First-principles data

Formula, Space group, System, Theory, Remark, Result, observed
Sr2MgGa3Sn4, C222, -, DFT (PBEsol), -, density of states within about 0.4 eV of the Fermi level 0.389 states/eV per atom, -
AgHgPS4, Pc, "chlorine dopant on a sulfur site (ClS) (site 1 of 4), 1 in 16", DFT-LDA, -, computed widest gap near the Fermi level 1.066 eV; computed gap between filled and empty levels 0.000 eV, undoped AgHgPS4 (Pc): band gap = 2.63 eV (optical band gap)
La4Ag3Sn, I4/mmm, -, HSE06 hybrid DFT, -, density of states within about 0.4 eV of the Fermi level 0.818 states/eV per atom, -
germanium monotelluride, -, "neutral missing tellurium atom (VTe) in a sheet, 32-atom cell", r2SCAN meta-GGA, -, height between the outermost atoms 1.578 Å; mean outward shift of the defect site's first shell of neighbours -0.658 Å; largest shift of a host atom 0.671 Å, -
ditantalum nitride, P-31m, -, r2SCAN+SOC, doubtful: it includes the strain energy of another functional's geometry, energy of formation -1.03 eV/atom, "formation enthalpy = -270.7 kJ/mol (298.15 K, combustion bomb calorimetry)"
Cs2HgTe2, Ibam, -, HSE06 hybrid DFT, -, volume 47.0 Å³/atom, -
MgPbSnSe3, P3m1, "(11-20) surface, 4.1 Å film", revTPSS, doubtful: it includes the strain energy of another functional's geometry, surface energy 0.21 J/m2, -
Y3Pd2(100), P4/mbm, 3.8 Å film, r2SCAN+D3(BJ), -, surface energy 1.46 J/m2, -